Computed values

With GGA-PBEsol, we obtain for tetragonal Mo1 Nb5 Pt2 (P-4m2) a computed band-gap energy of 0.0 eV. Calculations on a (11-20)-oriented surface of rhombohedral C3 Cr2 N1 Ti2 (R-3m) (7.3 Å film) with r2SCAN+rVV10 yield a computed band-gap energy of 0.0 eV. Calculations on orthorhombic F1 H2 K3 (Immm) with HSE yield a computed band-gap energy of 4.9 eV. Calculations on a 2D slab of monoclinic F8 Ge2 Sn1 (C2/m) (2 layers) with r2SCAN+rVV10+SOC yield a computed band-gap energy of 4.0 eV. Calculations on orthorhombic Cl3 F1 Rb2 V1 (Immm) with r²SCAN (remark: not the ground state) yield a computed band-gap energy of 1.3 eV. With r2SCAN+D4, we obtain for rhombohedral Al2 In3 P4 Sb1 (R3m) a computed band-gap energy of 0.8 eV. With HSE, we obtain for a (010)-oriented surface of monoclinic Al3 Ga1 P2 Sb2 (Cm) (8.2 Å film) a computed band-gap energy of 1.6 eV. With r²SCAN, we obtain for the (010) surface of CsCuAs (C2/m) (6.2 Å film) (remark: doubtful: the gap is so narrow that the bands may be crossed or inverted) a computed band-gap energy of 0.1 eV. Calculations on a (11-20)-oriented surface of rhombohedral Co2 Si3 V1 (R3m) (7.5 Å film) with r²SCAN yield a computed band-gap energy of 0.0 eV. Calculations on tetragonal Mn1 Te8 Ti1 (P422) with WC yield a computed band-gap energy of 0.0 eV. With HSE, we obtain for a (010)-oriented surface of monoclinic potassium cyanide (Cc) (8.7 Å film) a computed band-gap energy of 6.7 eV. Calculations on a (100)-oriented surface of tetragonal Al2 Sc1 Si1 (I-4m2) (3.9 Å film) with HISS yield a computed band-gap energy of 0.0 eV. With GGA-PBEsol, we obtain for a thin (100)-oriented layer of Ga1 Mn1 Pd2 (about 8 Å thick ({110} on the underlying tetragonal axes)) a computed band-gap energy of 0.0 eV. Experiment gives bulk Li2O (Fm-3m) an optical gap of 6.6 eV (optical absorption). Calculations on a (110)-oriented surface of cubic dilithium oxide (Fm-3m) (8.1 Å film) with SCAN yield a computed band-gap energy of 3.9 eV. Calculations on Ruddlesden-Popper Ba2SnO4 (I4/mmm) with HSE12 yield a computed band-gap energy of 4.9 eV. Calculations on a (10-10)-oriented surface of hexagonal tin monoarsenide (P6_3/mmc) (3.4 Å film) with HISS yield a computed band-gap energy of 0.0 eV. With GLLB-SC, we obtain for InAlPAs (P2221) a computed band-gap energy of 2.2 eV. Experiment gives BiInSe3 (alloy, R-3m) a band gap of 0.85 eV (film, optical). With HSE, we obtain for the (010) surface of BiInSe3 (Pnma) (6.1 Å film) a computed band-gap energy of 2.2 eV. Experimentally, bulk SnO (P4/nmm) has a band gap of 0.7 eV (indirect, approximate). Calculations on a (010)-oriented surface of orthorhombic tin(II) oxide (P2_12_12_1) (13.6 Å film) with r2SCAN+D3(BJ)-ATM yield a computed band-gap energy of 1.3 eV. Calculations on orthorhombic ordered Mg1.5Zn4.5Al (Immm) with HSE12s yield a computed band-gap energy of 0.0 eV. With GGA-PBEsol, we obtain for La2Pd6B (P-3m1) a computed band-gap energy of 0.0 eV. With WC, we obtain for trigonal ordered Cd0.5Zn0.5Te (P3m1) a computed band-gap energy of 0.7 eV. With HSE12s, we obtain for a (110)-oriented surface of tetragonal Cd1 Sn4 Te5 (I4) (7.0 Å film) a computed band-gap energy of 0.9 eV. Experiment gives Os1 S1 Sb1 (P21/c) a band gap of 1.2 eV (powder, 300 K, handbook value). Calculations on monoclinic Os1 S1 Sb1 (P2_1/c) with HSE yield a computed band-gap energy of 2.0 eV. Calculations on the (110) surface of SrGaN (P4/nmm) (10.7 Å film) with HSE yield a computed band-gap energy of 0.0 eV. Calculations on a thin (001)-oriented layer of Hf1 O4 Sn1 (about 10 Å thick (on the ordered crystal's own axes), with S for the outermost O) with GGA-PBEsol yield a computed band-gap energy of 1.0 eV. With HSE, we obtain for orthorhombic As3 Ga4 In6 P3 Sb4 (C222) a computed band-gap energy of 0.5 eV. With r²SCAN, we obtain for orthorhombic Cu1 P1 S1 (Pnma) a computed band-gap energy of 0.0 eV. Calculations on the (11-20) surface of La2PAs (R-3m) (8.5 Å film) with LDA+SOC yield a computed band-gap energy of 0.2 eV. Calculations on a (100)-oriented surface of tetragonal Au1 Cl1 Fr1 I2 (I4/mmm) (12.2 Å film) with HISS yield a computed band-gap energy of 1.8 eV. With HSE, we obtain for a (100)-oriented surface of orthorhombic Ir1 S1 Sb1 (Pca2_1) (12.1 Å film) a computed band-gap energy of 0.8 eV. With BLYP, we obtain for Cu2CdSnBi2 (P-4m2) a computed band-gap energy of 0.0 eV.